Calculated properties

La₈P₄S₃ (space group C2/m, no. 12), neutral lanthanum vacancy (next to 3 P and 3 S), 30-atom cell, μ_i = μ_i(pure element) / DFT (r2SCAN) / defect formation enthalpy ΔH_f: 4.2 eV
Pt₄Cu (space group I4/m, no. 87) / hybrid DFT (HSE06) / cell volume per atom: 15 Å³/atom
CaAuBi₂ (space group P4/nmm, no. 129), neutral oxygen interstitial, 32-atom cell, μ_i = μ_i(pure element) / hybrid DFT (HSE06) (remark: doubtful: it includes the strain energy of another functional's geometry) / defect formation enthalpy ΔH_f: -1.6 eV
MnGaGe (space group P4/nmm, no. 129) / DFT (LDA) / D(E) averaged from about 0.4 eV below to about 0.4 eV above E_F: 0.634 states/eV per atom / DOS spin polarization near E_F: -45.15 % / largest local magnetic moment (spin contribution): 1.600 μ_B [measured: ordered moment 1.66 μB (Cu2Sb type, for Mn, M(I) site)]
CdBr2 (space group P63mc), sheet, 4 layers / HSE06+D3 / valence band maximum below the vacuum level: 8.1 eV
ordered Sn₆Ge₀.₅Si₀.₅O₈ (space group P3m1, no. 156), neutral interstitial tin, 30-atom cell, μ_i = μ_i(pure element) / DFT (r2SCAN) / defect formation enthalpy ΔH_f: 2.5 eV
Mg₃IrGa₃Ge₂ (space group P6̄2m, no. 189) / r2SCAN+rVV10 (remark: doubtful: it includes the strain energy of another functional's geometry) / formation enthalpy: -0.3 eV atom⁻¹
gamma-TiAl (space group P4/mmm, no. 123), tin-for-titanium substitution, substituted fraction x = 1/16 / hybrid DFT (HSE06) / D(E) averaged from about 0.4 eV below to about 0.4 eV above E_F: 0.539 states/eV per atom
HfWTi₂O₈ (space group Cmmm, no. 65) / DFT (r2SCAN) / D(E) averaged from about 0.4 eV below to about 0.4 eV above E_F: 0.541 states/eV per atom
Ta(0001) surface (space group P6₃/mmc, no. 194), 13.7 Å thick film / hybrid DFT (HSE06) / D(E) averaged from about 0.2 eV below to about 0.2 eV above E_F: 0.615 states/eV per atom
Y₂Si₂O₇ (space group P4₃2₁2, no. 96) / DFT (r2SCAN) / single-crystal elastic constant C33: 318.8 GPa / single-crystal elastic constant C44: 47.46 GPa / Poisson's ratio (Hill): 0.304 / polycrystalline longitudinal sound velocity: 7.685 km s⁻¹ / isotropic aggregate V_S: 4.078 km s⁻¹ / elastic Debye temperature θ_D: 589.8 K [measured: Y2Si2O7 (C2/m): Poisson's ratio 0.32]
Zn4NiP7 (space group P1), far pair / SG4 (remark: doubtful: it includes the strain energy of another functional's geometry) / pair interaction energy (negative = attractive): -1.528 eV